Compound; Space group; Theory; Cell volume per atom [Å3/atom]; measured
Y2InAl2; P4/mbm; r2SCAN+rVV10; 23.5; -
ordered CaHf0.75Ti0.25O3; I4mm; r2SCAN+rVV10; 13.2; -
DyKSe2; R-3m; r2SCAN+rVV10; 28.4; -
Bi4Ca3; I-43d; r2SCAN+rVV10; 31.9; -
Ba11Bi10; Immm; r2SCAN+rVV10; 41.2; -
Rh7W; Fm-3m; DFT (r2SCAN); 13.9; -
CsTe3YZn; Cmcm; r2SCAN+rVV10; 35.6; volume = 35.46 Å³/atom (153 K, diffraction)
pyrochlore erbium stannate; -; r2SCAN+rVV10; 12.4; -
N2PtSr2; I4/mmm; DFT (r2SCAN); 19.1; -
MgP2Pb; I-42d; r2SCAN+rVV10; 26.2; -
Lu2Be2SiO7; P-421m; r2SCAN+rVV10; 10.1; -
K3AuSi4; Pmmn; DFT (r2SCAN); 29.1; -
NaCl-type lanthanum arsenide; -; DFT (r2SCAN); 29.8; volume = 28.72 Å³/atom (diffraction)
Bi3PdTa12O36; P1; DFT (r2SCAN); 12.9; -
Ba8MnO24Zr7; Pm-3m; r2SCAN0; 14.3; -
Ir3Mg2Zr; Cmmm; DFT (r2SCAN); 15.7; -